1. orthorhombic SiSe2 (space group Ibam): optB88-vdW volume per atom 28.3 Å³ per atom [measured: volume = 28.28 Å³/atom (diffraction)]
2. chalcopyrite ZnSiP₂ (space group No. 122): HSEsol volume per atom 18.7 Å³ per atom
3. α-MnSO₄: BLYP volume per atom 13.1 Å³ per atom [measured: volume = 12.09 Å³/atom (diffraction)]
4. CsCl-type HoRh: PBEsol volume per atom 18.9 Å³ per atom [measured: volume = 19.26 Å³/atom (diffraction)]
5. CuAl2-type Fe₂B: B3LYP volume per atom 9.6 Å³ per atom [measured: volume = 9.24 Å³/atom (diffraction)]
6. brannerite-type MgV2O6 (space group C2/m): rVV10 volume per atom 11.5 Å³ per atom [measured: volume = 11.28 Å³/atom (diffraction)]
7. FeB-type TiSi (space group No. 62): PBE0 volume per atom 14.5 Å³ per atom
8. eulytine (Bi₄Si₃O₁₂): vdW-DF3-opt2 volume per atom 14.4 Å³ per atom [measured: volume = 14.38 Å³/atom (diffraction)]
9. ReB₄ (space group No. 194): RPBE volume per atom 8.2 Å³ per atom
10. CeRhIn5 (space group P4/mmm): revPBE volume per atom 24.6 Å³ per atom
11. BaMgF₄ (space group No. 36): revPBE volume per atom 15.9 Å³ per atom [measured: volume = 14.43 Å³/atom (10 K, diffraction)]
12. rock-salt LaSe (space group No. 225): HSE06 volume per atom 28.0 Å³ per atom [measured: volume = 27.60 Å³/atom (diffraction)]
13. HoB2 (space group P6/mmm): revPBE volume per atom 12.1 Å³ per atom [measured: volume = 11.85 Å³/atom (diffraction)]
14. portlandite (Ca(OH)₂): r²SCAN+D3 volume per atom 10.5 Å³ per atom [measured: volume = 10.97 Å³/atom (298 K, diffraction)]
15. Cs2Hg6S7 (space group P42nm): MS2 volume per atom 27.9 Å³ per atom [measured: volume = 27.62 Å³/atom (215 K, diffraction)]
16. trigonal Li₂ZrF₆: rev-vdW-DF2 volume per atom 11.2 Å³ per atom [measured: volume = 11.09 Å³/atom (diffraction)]
17. B20 MnSi (space group No. 198): PET-OMat (a learned potential that was trained on PBE), at its own relaxed structure and not DFT's volume per atom 11.6 Å³ per atom [measured: volume = 11.84 Å³/atom (diffraction)]
18. Ce₂O₃ (space group No. 164): PBE volume per atom 15.5 Å³ per atom [measured: Ce2O3 (P321): volume = 15.80 Å³/atom (diffraction)]
19. scheelite ZrGeO₄: optB88-vdW volume per atom 10.7 Å³ per atom [measured: volume = 10.41 Å³/atom (diffraction)]
20. Ti₂AlC MAX phase (space group No. 194): SCAN volume per atom 13.8 Å³ per atom
21. Zn3P2S8 (space group P-4n2): revTPSS volume per atom 21.5 Å³ per atom [measured: volume = 21.31 Å³/atom (diffraction)]
22. half-Heusler YPtSb: BEEF-vdW volume per atom 24.6 Å³ per atom [measured: volume = 23.05 Å³/atom (diffraction)]
23. hcp Zn (space group No. 194): vdW-DF-cx volume per atom 14.4 Å³ per atom [measured: volume = 15.21 Å³/atom (diffraction)]
24. VAu₂ (space group No. 63): BEEF-vdW volume per atom 17.5 Å³ per atom [measured: volume = 15.93 Å³/atom (diffraction)]